| Crystal | Symmetry | Case | Functional | Remark | Calculated band gap [eV] | experiment |
|---|---|---|---|---|---|---|
| SrMgAu | Pnma | (010) surface, 8.9 Å film | HSE | - | 0.00 | - |
| BeCdHg2Te4 | I-4 | - | r²SCAN | - | 0.78 | - |
| Pd4NiIn5 | P4/mmm | (110) surface, 9.1 Å film | DFT-LDA | - | 0.00 | - |
| TiWO4 | P21212, #18 | (100) slab, 9.3 Å film | GGA-PBEsol | doubtful: the gap is so narrow that the bands may be crossed or inverted | 0.13 | - |
| BaSnO3 | R-3 | (11-20) surface, 8.5 Å film | HSE | - | 3.92 | bulk BaSnO3 (cubic perovskite, Pm-3m): band gap 3.17 eV (single crystal, 5 K, optical absorption) |
| Al4GaSb5 | I-4m2, #119 | (100) slab, 4.4 Å film | HSE03 | - | 1.80 | Al0.8Ga0.2Sb (alloy, F-43m): band gap 1.49 eV (300 K, cast ingot, p-type 8.6e17 to 2.8e18 cm-3, optical) |
| Ru7MnTa4Hf4 | P-43m, #215 | - | HSE | - | 0.00 | - |
| ScLiK2Cl6 | I4/m, #87 | (100) slab, 10.3 Å film | HISS | - | 5.68 | - |